First-principles data

cotunnite (lead dichloride) (Pnma) by DFT (PBE) -> lattice parameter a 7.805 Å, b-axis length 4.580 Å, unit-cell parameter c 9.483 Å; vs measured: a = 7.608, b = 4.525, c = 9.03 Å (diffraction, on the paper's own axes)
Pd (palladium) by vdW-DF3-opt2 -> lattice parameter a 3.909 Å; vs measured: a = 3.89 Å (fcc, 298 K)